Simulation summary

formula; symmetry; system; lab value; method; result
WMoRu4Ir2; Amm2; -; -; r2SCAN meta-GGA; average DOS within approximately ±0.2 eV of the Fermi level 0.597 states/eV per atom
cubic double perovskite Ba2ZnWO6; -; (110) plane strained biaxially by +1.2%; unstrained Ba2ZnWO6 (Fm-3m): volume 13.37 Å³/atom (diffraction); BLYP; mean atomic volume 14.7 Å³/atom
SrCa2NAs; P4/mmm; -; -; r2SCAN meta-GGA; mean atomic volume 23.2 Å³/atom
TaPtGa; P63/mmc; -; -; DFT-LDA; mean atomic volume 15.2 Å³/atom
Pb3SrTa2O9; P63/m; -; -; SevenNet-0 (machine-learned potential); "elastic constant C44 19.24 GPa; highest Γ-point phonon frequency of the simulation cell 744.7 1/cm; ν_VRH 0.379; polycrystalline longitudinal sound velocity 3.691 km/s; transverse acoustic velocity vT in polycrystalline form 1.629 km/s; Debye temperature from elastic wave velocities 214.8 K"
KCuTe; P-6m2; -; -; DFT (PBEsol); "elastic constant C13 9.74 GPa; elastic constant C33 39.05 GPa; elastic constant C44 12.27 GPa; ν_VRH 0.252; polycrystalline longitudinal sound velocity 3.629 km/s; transverse acoustic velocity vT in polycrystalline form 2.090 km/s"
anti-Ruddlesden–Popper Ca4Bi2O; -; -; -; PBEsol+D3(BJ); lowest zone-center optical phonon frequency (negative if imaginary) 61.44 1/cm
Eu2Pd3; Immm; -; -; DFT (PBEsol); theoretical energy gap 0.00 eV